{"compound": "FeSiO₃", "space_group": "#61", "method": "HSE06, Reuss's bound, as under hydrostatic pressure", "bulk modulus B [GPa]": 73, "measured": "bulk modulus 101 GPa (ferrosilite (orthopyroxene))"}
{"compound": "Cr₂GeC MAX phase", "method": "MS2", "bulk modulus B [GPa]": 168, "measured": "bulk modulus 169 GPa (powder, synchrotron XRD in a diamond anvil cell to 48 GPa)"}
{"compound": "BaCuSeF", "space_group": "#129", "system": "using the r²SCAN-relaxed structure", "method": "HSE06 with spin-orbit coupling", "calculated smallest direct gap [eV]": 2.47, "measured": "band gap 3.0 eV (298 K, bulk sample, undoped)"}
{"compound": "rock salt EuS", "method": "vdW-DF2", "E_f [eV per atom]": -2.33, "measured": "formation enthalpy -106.7 kcal/mol (298 K)"}
{"compound": "forsterite (Mg2SiO4)", "space_group": "Pnma", "method": "r2SCAN0", "polycrystalline shear modulus G [GPa]": 88.3, "effective isotropic Young modulus Y [GPa]": 218, "Poisson's ratio (polycrystalline average)": 0.237, "elastic constant C11 [GPa]": 216, "elastic constant C12 [GPa]": 76.9, "elastic constant C13 [GPa]": 72.9, "measured": "shear modulus 81 GPa (olivine, 298 K), Young's modulus 201.39 GPa (forsterite), Poisson's ratio 0.239 (orthorhombic, polycrystal, 293 K, isotropic average from single-crystal data)"}
{"compound": "NaGe₃P₃", "space_group": "#26", "method": "HSEsol", "calculated smallest direct gap [eV]": 2.05}
{"compound": "rutile FeF2", "space_group": "P42/mnm", "method": "AM05", "elastic constant C33 [GPa]": 156, "elastic constant C44 [GPa]": 98.8, "elastic constant C66 [GPa]": 34.7, "measured": "C33 184 GPa (1.5 K)"}
{"compound": "CsBa₂SnS₄Cl", "space_group": "#14", "method": "vdW-DF-cx", "E_f [eV per atom]": -1.69}
{"compound": "intermetallic Pd₂MnSn", "space_group": "#225", "method": "RPBE", "spin moment at the Mn site [μB]": 4.05, "measured": "ordered moment 4.23 μB (for Mn, magnetic and neutron diffraction study)"}
{"compound": "bertrandite Be₄Si₂O₇(OH)₂", "method": "vdW-DF2", "elastic constant C33 [GPa]": 235, "elastic constant C44 [GPa]": 90.9, "elastic constant C66 [GPa]": 61.1}
{"compound": "natisite-type Li₂TiGeO₅", "method": "DFT-r2SCAN", "remark": "on the structure from r²SCAN", "electronic contribution to the dielectric constant": 3.50}
{"compound": "antifluorite K₂O", "method": "rVV10", "calculated smallest direct gap [eV]": 2.07}
{"compound": "NaCl-type BaO", "method": "r2SCAN+rVV10", "average volume per atom [Å3/atom]": 21.0}
{"compound": "diopside (CaMgSi2O6)", "space_group": "C2/c", "method": "DFT-HSE06", "static dielectric constant": 8.1, "measured": "static permittivity 10 (diopside)"}
{"compound": "lutetium silicide Lu₅Si₃", "space_group": "#193", "method": "DFT-PBEsol", "cell length a [angstrom]": 8.135, "unit cell dimension c [angstrom]": 6.056, "measured": "a = 8.2, c = 6.142 Å (diffraction)"}
{"compound": "thallium mercury chloride TlHgCl₃", "space_group": "#62", "method": "rVV10", "calculated E_gap [eV]": 2.08, "measured": "band gap 2.74 eV (single crystal, 292 K, optical absorption edge)"}